1. Fr$_4$Sb$_2$S$_5$ in C2, #5: the RPA on the volume (on PBEsol's orbitals) RPA equilibrium volume 40.06 Å³ per atom
2. Li$_6$Si$_2$O$_7$ in P$\bar{4}$2$_1$m, #113: the RPA on the volume (on PBEsol's orbitals) RPA equilibrium volume 9.63 Å³ per atom [lab value: volume = 9.68 Å³/atom (diffraction)]
3. Tl$_2$Te$_3$ in C2/c, #15: the RPA on the volume (on PBEsol's orbitals) RPA equilibrium volume 33.38 Å³ per atom [lab value: Tl2Te3 (Cc): volume = 32.91 Å³/atom (diffraction)]
4. CdHgSrF$_6$ in P$\bar{6}$2c, #190: the RPA on the volume (on PBEsol's orbitals) RPA equilibrium volume 12.87 Å³ per atom
5. Na$_6$Ge$_2$O$_7$ in C2, #5: the RPA on the volume (on PBEsol's orbitals) RPA equilibrium volume 13.73 Å³ per atom
6. HgBeSiS4 in I-4: the RPA on the volume (on PBEsol's orbitals) RPA equilibrium volume 19.90 Å³ per atom
7. Li4AlSbO6 in C2: the RPA on the volume (on PBEsol's orbitals) RPA equilibrium volume 8.90 Å³ per atom
8. SnMgFr$_2$Te$_4$ in I$\bar{4}$2m, #121: the RPA on the volume (on PBEsol's orbitals) RPA equilibrium volume 40.09 Å³ per atom
9. InNaSi$_2$O$_6$ in C2/c, #15: the RPA on the volume (on PBEsol's orbitals) RPA equilibrium volume 11.64 Å³ per atom [lab value: volume = 11.59 Å³/atom (diffraction)]
10. PdFr$_2$Br$_2$Cl$_2$ in Cmce, #64: the RPA on the volume (on PBEsol's orbitals) RPA equilibrium volume 36.19 Å³ per atom
11. SnRhLiO$_4$ in Imma, #74: the RPA on the volume (on PBEsol's orbitals) RPA equilibrium volume 11.67 Å³ per atom
12. LiNa$_5$Si$_2$O$_7$ in P1, #1: the RPA on the volume (on PBEsol's orbitals) RPA equilibrium volume 12.24 Å³ per atom
13. NH$_4$IO$_3$ in R3m, #160: the RPA on the volume (on PBE's orbitals) RPA equilibrium volume 10.68 Å³ per atom
14. ScRbS$_2$ in R$\bar{3}$m, #166: the RPA on the volume (on PBEsol's orbitals) RPA equilibrium volume 23.85 Å³ per atom [lab value: volume = 23.98 Å³/atom (293 K, diffraction)]
15. Mg5SeS4 in R-3m: the RPA on the volume (on PBEsol's orbitals) RPA equilibrium volume 17.93 Å³ per atom
16. InScRb$_2$Cl$_6$ in Fm$\bar{3}$m, #225: the RPA on the volume (on PBEsol's orbitals) RPA equilibrium volume 32.53 Å³ per atom
17. Na3AlF6 in R3: the RPA on the volume (on PBEsol's orbitals) RPA equilibrium volume 12.14 Å³ per atom [lab value: Na3AlF6 (P21/c): volume = 11.74 Å³/atom (diffraction)]
18. BaThI6 in R-3: the RPA on the volume (on PBEsol's orbitals) RPA equilibrium volume 47.84 Å³ per atom
19. PtSiS in Pca2$_1$, #29: the RPA on the volume (on PBEsol's orbitals) RPA equilibrium volume 16.23 Å³ per atom
20. CdCs$_2$F$_4$ in I4/mmm, #139: the RPA on the volume (on PBEsol's orbitals) RPA equilibrium volume 21.01 Å³ per atom
21. CuLiO$_2$ in C2/m, #12: the RPA on the volume (on PBEsol's orbitals) RPA equilibrium volume 9.43 Å³ per atom
22. rock-salt BaTe: the RPA on the volume (on PBEsol's orbitals) RPA equilibrium volume 42.94 Å³ per atom [lab value: volume = 42.62 Å³/atom (diffraction)]
23. Na2Pb2Ge2O7 in P-3: the RPA on the volume (on PBEsol's orbitals) RPA equilibrium volume 15.31 Å³ per atom
24. Rb$_3$SbSe$_4$ in I$\bar{4}$3m, #217: the RPA on the volume (on PBEsol's orbitals) RPA equilibrium volume 34.82 Å³ per atom
25. Li$_2$BF$_5$ in I4$_1$/amd, #141: the RPA on the volume (on PBEsol's orbitals) RPA equilibrium volume 10.01 Å³ per atom
26. Be$_2$MgP$_2$ in P$\bar{3}$m1, #164: the RPA on the volume (on PBEsol's orbitals) RPA equilibrium volume 14.17 Å³ per atom
27. ZrNa$_2$S$_3$ in C2/m, #12: the RPA on the volume (on PBEsol's orbitals) RPA equilibrium volume 20.76 Å³ per atom
28. K$_3$BAs$_2$ in C2/c, #15: the RPA on the volume (on PBEsol's orbitals) RPA equilibrium volume 30.92 Å³ per atom
29. FrCs4AgBi2 in R-3m: the RPA on the volume (on PBEsol's orbitals) RPA equilibrium volume 46.97 Å³ per atom
30. TiUNa$_2$O$_6$ in R$\bar{3}$, #148: the RPA on the volume (on PBEsol's orbitals) RPA equilibrium volume 12.39 Å³ per atom
31. kesterite-type ZnCu$_2$GeS$_4$: the RPA on the volume (on PBEsol's orbitals) RPA equilibrium volume 18.58 Å³ per atom
32. SrFrSb in P4/nmm, #129: the RPA on the volume (on PBEsol's orbitals) RPA equilibrium volume 47.50 Å³ per atom